Cu2ZnGeS4 [Ama2] / DFT-r2SCAN / ΔH_f: -0.57 eV/atom
Mn3Al2B2 [Cmmm], non-spin-polarized / DFT-r2SCAN / calculated bandgap energy: 0.00 eV
Mo2VSi2 [P4/mbm] / DFT-PBEsol / volume per atom: 13.8 Å3/atom
RhSn [R-3m] / PET-MAD-S 1.6 (machine-learned potential) / ΔE relative to P213: 168.5 meV/atom
Sc6CoNi [Fmmm] / DFT-PBEsol / D(E) averaged from about 0.4 eV below to about 0.4 eV above E_F: 1.382 states/eV per atom
Sn5STe4 [Imm2], lattice fixed to that of Ge5STe4 / DFT-r2SCAN / mean distance to the closest neighbouring atom: 2.892 Å / average distance from the Sn site to the atoms in its nearest-neighbour shell: 2.987 Å
C2H6IAs [Pbca] / rVV10 (remark: without LO-TO splitting) / highest phonon wavenumber at q = 0 (without LO–TO splitting): 3075 cm-1
Mg2Zn2STe3 [R3m] / PET-OMAD-S (machine-learned potential) / polycrystalline shear modulus in the Voigt-Reuss-Hill approximation: 16.31 GPa / isotropic Young's modulus in the Voigt–Reuss–Hill (VRH) scheme: 43.48 GPa / elastic constant C11: 65.67 GPa / elastic constant C12: 30.53 GPa / elastic constant C13: 28.69 GPa / elastic constant C33: 84.62 GPa
tetragonal LaOF [P4/nmm] / DFT-HSE06 / volume per atom: 16.1 Å3/atom; vs experimental value: volume 16.32 Å³/atom (diffraction)
CuSn3O4 [P4mm], -2% isotropic strain within the (001) plane / vdW-DF / calculated bandgap energy: 0.00 eV
Mg2AlSi2 [Immm], +0.8% uniaxial strain along [010] / DFT-HSE06 / D(E) averaged from about 0.2 eV below to about 0.2 eV above E_F: 0.285 states/eV per atom / energy difference ΔE with respect to the unstrained lattice: 0.492 meV/atom / uniaxial stress (+ tensile, − compressive): 1.257 GPa
Mg2PbHg4Te7 [R3m] / DFT-HSE06 / volume per atom: 36.4 Å3/atom